Simulation summary

Crystal, Space group, System, Functional, Remark, Result, measured
ordered Ga0.75Al0.25As, P-4m2, +1% biaxial strain in the (001) plane, GFN1-xTB (tight binding), without LO-TO splitting, highest phonon wavenumber at q = 0 (without LO–TO splitting) 329 cm-1, -
BaFe2ZrO6, R3, -, CHGNet 0.3.0 (machine-learned potential), -, Hill-averaged shear modulus GH 34.17 GPa; Hill-averaged Young's modulus 92.89 GPa; stiffness matrix element C11 221.0 GPa; stiffness matrix element C12 108.2 GPa; stiffness matrix element C13 65.24 GPa; stiffness matrix element C33 128.0 GPa, -
Ruddlesden-Popper Sr2SnO4, I4/mmm, -2.4% biaxial strain in the (100) plane, HSE06@PBE, -, calculated lowest direct band-gap energy E_dir 5.266 eV, "unstrained Sr2SnO4 (Cmce): optical gap 4.6 eV (roughly, at an unstated temperature, by optical absorption)"
TiCo2Ni, P4/mmm, -0.8% biaxial strain in the (100) plane, EAM (force field), -, cell volume per atom 12.4 Å³/atom, -
CaMg2PBi, P3m1, +2.4% biaxial strain in the (11-20) plane, DFT (PBEsol), -, lowest zone-centre optic mode frequency (negative when imaginary) 95.81 cm-1, -
ordered Mg0.5Zn0.5O, P3m1, -, DFT (PBEsol), -, cell volume per atom 9.5 Å³/atom, -
Sr2ZrRuO6, I4/m, -, r2SCAN+rVV10, -, magnetization M 0.20 μB per atom, -
cubic antiperovskite Ca3SbN, -, "+2% uniaxial strain along [110], other dimensions held", DFT (PBE), -, lowest zone-centre optic mode frequency (negative when imaginary) 94.24 cm-1, -
WTaSe2Te2, P3m1, at 4 GPa, optB88-vdW, -, density of electronic states g(E) within roughly 0.2 eV on either side of the Fermi level 0.512 states/eV per atom, -
GaScO3, Cm, -, DFT (PBEsol), -, calculated band gap 2.92 eV, -
lanthanum copper oxysulfide (LaCuOS), P4/nmm, +1% biaxial strain in the (001) plane, DFT (PBEsol), -, strain energy per atom 1.574 meV/atom; avg. in-plane stress (+ = tension) 1.622 GPa, -
TaRe, Cmmm, +1% uniaxial strain along [010], DFT (PBE), -, "density of electronic states g(E) within roughly 0.2 eV on either side of the Fermi level 0.508 states/eV per atom; mean Fermi speed 7.043 10⁵ m/s; strain energy per atom 1.757 meV/atom; σ (uniaxial, tension positive) 3.150 GPa", -
chalcopyrite LiInTe2, I-42d, "+4.5% biaxial strain in the (001) plane, other dimensions held", DFT (PBEsol), -, lowest zone-centre optic mode frequency (negative when imaginary) 37.97 cm-1, -
zirconium monobromide (ZrBr), R-3m, -, PBE+D3(BJ), -, mean Fermi speed 1.946 10⁵ m/s, -
palladium ditelluride (PdTe2), P-3m1, at 1.5 GPa, DFT (PBE), -, calculated band gap 0.00 eV, "PdTe2 (C6, P-3m1) at ambient pressure: band gap 0 eV (a metal, no gap)"
CoAg, R-3m, -, r2SCAN meta-GGA, doubtful: it includes the strain energy of another functional's geometry, enthalpy of formation 0.41 eV atom⁻¹, -